Calculated properties

Compound; Space group; System; Theory; Remark; Calculated bandgap [eV]; observed
Sn₇Si₅; P3m1, no. 156; uniaxially strained by +1.2% along [11-20]; DFT-PBEsol; -; 0.00; -
ordered Cd₀.₅Hg₀.₅Se₀.₅Te₀.₅; R3m, no. 160; uniaxial [0001] strain of +1%, laterally clamped; DFT (LDA); -; 0.00; -
SnGeSi2O8; C2; +3% biaxial strain in the (001) plane, other dimensions held; HSE06@PBE; -; 5.14; -
GeSi₂N₄; Cc, no. 9; -; hybrid DFT (HSE06); -; 4.89; -
B1 PbSe; -; -; DFT (LDA); doubtful: the gap is so narrow that the bands may be crossed or inverted; 0.04; band gap 0.27 eV (powder, diffuse reflectance)
BaPbH6; R-3m; at 12 GPa; rSCAN; -; 0.37; -
WTiO₄; I-4m2, no. 119; (001) biaxial strain, ε = +3%; DFT-PBE; -; 0.00; -
Si8CGe7; Amm2; +1% uniaxial strain along [100]; GFN1-xTB (tight binding); doubtful: so small a gap may close between the k-points; 0.06; -